DFT results

Formula	Symmetry	System	Method	Remark	Result	measured
A-La2O3	-	-	HSE06, Reuss's bound, as under hydrostatic pressure	-	B0 117 GPa	bulk modulus 113 GPa (A-type hexagonal)
melilite-type MgCa2Si2O7	-	-	vdW-DF-cx	-	computed min. direct gap 5.05 eV	-
cubic Y2O3	Ia-3	-	vdW-DF3-opt2	-	G_iso 65.1 GPa; isotropic modulus of elasticity E 170 GPa; polycrystalline Poisson's ratio ν 0.306; elastic modulus C11 216 GPa; elastic modulus C12 111 GPa; elastic modulus C13 111 GPa	shear modulus 67 GPa, Young's modulus 170 GPa (ceramic), Poisson's ratio 0.31 (ceramic), C11 233 GPa (cubic, single crystal, 298 K), C12 112.4 GPa (single crystal, 295 K, Brillouin spectroscopy)
bromargyrite (AgBr)	-	-	vdW-DF3-opt2	-	elastic modulus C33 73.7 GPa; elastic modulus C44 6.6 GPa; elastic modulus C66 6.6 GPa	C44 7.2 GPa (300 K)
ZrSeS	P3m1, No. 156	structure from r2SCAN with the rVV10 vdW correction	r²SCAN+rVV10 with independent particles and HSE06's gap, where absorption reaches 1 per μm	by direct transitions alone, 0.73 eV above the indirect gap	computed optical bandgap 2.05 eV	ZrSeS (alloy, P-3m1): band gap 1.32 eV (optical absorption)
SbSBr	Pnma, No. 62	structure from r2SCAN with the rVV10 vdW correction	HLE17	-	computed electronic band gap 2.2 eV	band gap 2.2 eV (single crystal, photoconductivity spectrum)
NaYTe4O10	P42/nbc	-	PBE+D3	-	unit-cell edge length a 8.960 angstrom; c lattice constant 13.515 angstrom	a = 8.934, c = 13.485 Å (298 K, diffraction)
HgBaS2	Pmc2_1, No. 26	-	PBEsol	-	unit-cell edge length a 4.199 angstrom; cell parameter along the b axis 14.219 angstrom; c lattice constant 7.269 angstrom	a = 4.217, b = 14.409, c = 7.335 Å (296 K, diffraction, on the paper's own axes)
MnWO4	P2/c	-	vdW-DF2	-	G_iso 46.7 GPa; isotropic modulus of elasticity E 123 GPa; polycrystalline Poisson's ratio ν 0.320; elastic modulus C11 172 GPa; elastic modulus C12 70.9 GPa; elastic modulus C13 89.3 GPa	-
Cr3Si	Pm-3n	-	r²SCAN+D3	-	unit-cell edge length a 4.474 angstrom	a = 4.56 Å (cubic)
cubic ZnS	-	-	PBE	-	unit-cell edge length a 5.444 angstrom	a = 5.41 Å (quoted from Landolt-Börnstein)
spinel Cr2HgS4	-	-	SCAN	-	site-resolved spin magnetic moment of Cr 2.73 μB	ordered moment 2.71 μB (for Cr, 4.2 K)